First-principles data

Calculations on CuRu [R-3m] with MACE-MPA-0 (machine-learned potential) (remark: without LO-TO splitting) yield a top zone-centre optical mode of 208 cm⁻¹.
With DFT (PBEsol), we obtain for Al2As3GaIn3P3 [Cm] (-2% uniaxial strain along [001]) a longest In bond length in the first coordination shell of 2.614 Å and an average Poisson strain of 0.552 %.
Experimentally, MgTe (P63mc) has a band gap of 3.49 eV (β, wurtzite, direct). With DFT (PBEsol), we obtain for wurtzite MgTe a calculated bandgap energy of 2.45 eV.
With DFT (PBEsol), we obtain for Ba3O7Ti2 [Fmm2] (+2% biaxial strain in the (001) plane) a longest Ti bond length in the first coordination shell of 2.111 Å and a lattice strain Δd/d_0 of the (001) planes of -0.866 %.
Calculations on HfO4Sn [Cmmm] (+2.4% uniaxial strain along [001]) with DFT (PBEsol) yield an energy relative to the unstrained structure of 7.101 meV atom⁻¹ and a uniaxial stress σ (positive in tension) of 7.764 GPa.
With DFT (PBE), we obtain for C3TaTiV [I4mm] (+0.8% biaxial strain in the (001) plane) a calculated bandgap energy of 0.00 eV.
Calculations on zinc-blende CrP with DFT (PBEsol) yield a D(E) averaged from about 0.2 eV below to about 0.2 eV above E_F of 0.510 states/eV per atom, a mean Fermi velocity ⟨v_F⟩ of 4.449 10⁵ m/s, a spin polarization near E_F of -17.48 %, a max. atomic spin moment m_s of 2.137 Bohr magnetons and a total-energy difference E − E_Pnma of 786.2 meV atom⁻¹.
Calculations on Cr2Fe2Ni [Fmm2] with MEAM (force field) yield a bulk elastic modulus of 180 GPa.
Calculations on a nanosheet of SSeSn (+3% biaxial strain in its plane) with PET-MAD-S 1.6 (machine-learned potential) yield an energy relative to the unstrained structure of 19.60 meV atom⁻¹ and a mean in-plane stress (σ_xx + σ_yy)/2 (negative in compression) of 2.413 N/m.
Experiment gives RuS2 (Pa-3) a volume of 14.72 Å³/atom (diffraction). With PET-OMAD-S+D3(BJ) (machine-learned potential), we obtain for pyrite-type RuS2 [Pa-3] an average volume per atom of 14.1 Å^3/atom.
Calculations on gamma-FeH2Ti [Cmmm] (-2.4% biaxial strain in the (001) plane) with MS2 yield a D(E) averaged from about 0.2 eV below to about 0.2 eV above E_F of 0.531 states/eV per atom, a spin polarization near E_F of 15.72 % and a max. atomic spin moment m_s of 1.412 Bohr magnetons.
With Stillinger-Weber (force field), we obtain for CdSSe4Zn4 [R3m] (-0.75% uniaxial strain along [0001]) an energy relative to the unstrained structure of 0.385 meV atom⁻¹ and a uniaxial stress σ (positive in tension) of -0.692 GPa.